SCAN run on RuCo2PtSi8 [P4/mmm] finished: near-Fermi-level density of states (DOS, window half-width ≈ 0.4 eV) = 0.311 states/eV per atom
PBE run on orthorhombic TaAl3O7 [Cmmm, No. 65] finished: directional harmonic mean hole mass ⟨1/mh*⟩⁻¹ = 0.935 m_0
LDA run on rhombohedral GaScO3 [R32, No. 155] finished: computed smallest direct gap = 3.892 eV
PBE run on Cr2CdBi [Fmmm] finished: largest atomic spin magnetic moment = 3.360 Bohr magnetons
r²SCAN run on chalcopyrite copper indium diselenide, shear strain of +0.75% between the [100] and [001] directions finished: average nearest-neighbor distance = 2.471 Å, shortest bond length from Cu to its first coordination sphere = 2.422 Å, longest Cu–X distance (X = first-shell neighbor) = 2.424 Å
PBE run on fluorite silicon dioxide finished: crystal density = 4.116 g cm⁻³, average nearest-neighbor distance = 1.989 Å, lattice parameter a = 4.594 Å, minimum Si–neighbor distance d_min = 1.989 Å [experiment: SiO2 (amorphous, fused quartz glass): density = 2.2 g/cm³ (293 K)]
PBE run on TiFeCoPt [P4mm] finished: mean atomic volume = 14 Å³/atom
PET-OMAD-S (machine-learned potential) run on rhombohedral NbVLi2O6 [R3, No. 146] finished: c44 = 37.90 GPa, ν (Hill average) = 0.293, speed of sound (longitudinal, polycrystalline) = 6.424 km/s, transverse elastic wave velocity in the polycrystal = 3.476 km/s, Debye temperature from elastic wave velocities = 537.4 K
PBEsol run on TaN [P63mc] (remark: doubtful) finished: mean Fermi velocity ⟨vF⟩ = 2.963 10⁵ m/s
PBE run on trigonal Cu3TaTi2 [P3m1, No. 156], 5 GPa finished: near-Fermi-level density of states (DOS, window half-width ≈ 0.2 eV) = 1.026 states/eV per atom
PBE+D3(BJ) run on monoclinic In2SeS [Cm, No. 8] finished: lattice parameter a = 16.51 Å, length of lattice vector b = 3.960 Å, cell length c = 13.72 Å, crystal density = 5.095 g cm⁻³, average nearest-neighbor distance = 2.598 Å
PBE run on monoclinic Sn4Ge3Si5 [Cm, No. 8], +3% biaxial strain parallel to (100), zero out-of-plane strain finished: computed E_gap = 0.0 eV
HSE06@PBE run on rhombohedral AlGaO3 [R3m, No. 160], (11-20)-plane biaxial strain: -1.6% finished: computed smallest direct gap = 4.780 eV [experiment: AlGaO3 (alloy, R-3c): band gap = 6.45 eV (film, XPS energy-loss onset)]
PBE run on CsCl-type MnNi finished: near-Fermi-level density of states (DOS, window half-width ≈ 0.2 eV) = 0.754 states/eV per atom, degree of spin polarisation around EF = -60.35 %, largest atomic spin magnetic moment = 3.516 Bohr magnetons
PBE run on orthorhombic TaSi [Cmmm, No. 65] finished: mean atomic volume = 16 Å³/atom
PBEsol run on hcp Ru [P63/mmc], -1% biaxial strain in the (0001) plane finished: lowest zone-center optical phonon frequency (negative if imaginary) = 204.3 1/cm